DFT results

BLiO2 in No. 122; r²SCAN; calculated minimum direct band gap: 8.27 eV [measured: BLiO2 (P21/c): optical gap = 7.56 eV (vacuum-UV transmission cutoff)]
Al3CoO6 in No. 146; r2SCAN+U+rVV10; calculated minimum direct band gap: 3.42 eV
NNd3Te3 in No. 62; HSE (remark: 4f levels left out); calculated minimum direct band gap: 1.15 eV; calculated band gap in the presence of spin-orbit coupling: 0.99 eV
AlPS2Se2 in No. 16; HSE; calculated minimum direct band gap: 2.83 eV
Ga2Sb2C4N2H16Se7 in No. 15; HSE; calculated minimum direct band gap: 2.96 eV
GeS3Tl2 in No. 2; HSE; calculated minimum direct band gap: 2.43 eV
h-BaO3Ti; r²SCAN; calculated minimum direct band gap: 2.23 eV [measured: BaO3Ti (P4mm): smallest direct gap = 3.05 eV (298 K, optical absorption)]
Al5Sb3Te3 in No. 25; r2SCANh; calculated minimum direct band gap: 1.73 eV; calculated band gap in the presence of spin-orbit coupling: 1.60 eV; calculated density: 4.31 g/cm3; E_compound − E_competing phases: 11 meV atom⁻¹
O6RbW2 in No. 160; HSE; calculated minimum direct band gap: 0.55 eV; calculated density: 6.69 g/cm3; E_compound − E_competing phases: 46 meV atom⁻¹
Ba2Zn7F18 in P-1; HSE; calculated minimum direct band gap: 6.78 eV; calculated band gap in the presence of spin-orbit coupling: 6.74 eV
monoclinic Cu2GeS3; HSE; calculated minimum direct band gap: 1.20 eV [measured: band gap = 1.59 eV (exciton photoluminescence)]
BaO4Sn3 in No. 160; HSE; calculated minimum direct band gap: 1.89 eV